First-principles data

- ZrCo6Ge6 (P6/mmm, #191): r2SCAN average DOS within approximately ±0.4 eV of the Fermi level 0.590 states/eV per atom
- Nb2MoWS6Se2 (P1), -2% biaxial strain in the (001) plane: GFN1-xTB (tight binding) average DOS within approximately ±0.4 eV of the Fermi level 0.560 states/eV per atom, energy difference ΔE with respect to the unstrained lattice 4.180 meV per atom, direction-averaged in-plane stress σip (positive for tension) -2.673 GPa
- NbCu2CoAl2 (Pmma, #51), -2% [010] uniaxial strain: TM average DOS within approximately ±0.4 eV of the Fermi level 0.555 states/eV per atom
- MnB2 (manganese diboride) (P6/mmm, #191), +2.4% [0001] uniaxial strain: LDA average DOS within approximately ±0.4 eV of the Fermi level 0.318 states/eV per atom, highest spin moment of any atom 1.971 μ_B, magnetocrystalline anisotropy per atom (positive favours an easy axis over an easy plane) -0.031 meV per atom, magnetocrystalline anisotropy energy per unit volume (positive values favor an easy axis) -0.692 MJ/m³, orbital contribution to the magnetic moment of the most magnetic element 0.005 μ_B, energy difference ΔE with respect to the unstrained lattice 3.709 meV per atom [experiment: unstrained MnB2 (P6/mmm): ordered moment = 2.6 μB (powder, for Mn, neutron diffraction)]
- GeTe2 (germanium ditelluride) (P2_1/c, #14): LDA average DOS within approximately ±0.4 eV of the Fermi level 0.292 states/eV per atom
- Mn2Pd4InSn (R-3m, #166), opposite spins on successive (0001) layers: PBEsol+SOC average DOS within approximately ±0.4 eV of the Fermi level 0.476 states/eV per atom, highest spin moment of any atom 3.879 μ_B, maximum on-site orbital magnetic moment (absolute value) 0.011 μ_B, ΔE vs. FM start 18.03 meV per Mn atom
- ordered Mg0.5Cd0.5Cu2O3 (Pmm2, #25): rMS-RPBEl average DOS within approximately ±0.4 eV of the Fermi level 0.321 states/eV per atom
- Fe2InSi (P4/mmm), spins ferromagnetic: PBEsol average DOS within approximately ±0.4 eV of the Fermi level 0.976 states/eV per atom, electron spin polarization in an energy window around EF -39.60 %, highest spin moment of any atom 0.744 μ_B
- Pd7GeSi6 (P4/mmm, #123): PBEsol average DOS within approximately ±0.4 eV of the Fermi level 0.367 states/eV per atom
- PuPb (Cmmm, #65): r2SCAN average DOS within approximately ±0.4 eV of the Fermi level 1.762 states/eV per atom, electron spin polarization in an energy window around EF 82.15 %, highest spin moment of any atom 5.548 μ_B
- HfZr2Hg3 (I4/mmm, #139), lattice parameters set to HfZr2Zn3 values: r2SCAN (remark: doubtful: the average over energy may be far from the value at the Fermi level itself, and can even change the other way) average DOS within approximately ±0.4 eV of the Fermi level 0.539 states/eV per atom
- Ni8B3C (P422), -1.2% biaxial strain in the (110) plane: HSE06 average DOS within approximately ±0.4 eV of the Fermi level 0.360 states/eV per atom, energy difference ΔE with respect to the unstrained lattice 3.371 meV per atom, direction-averaged in-plane stress σip (positive for tension) -5.394 GPa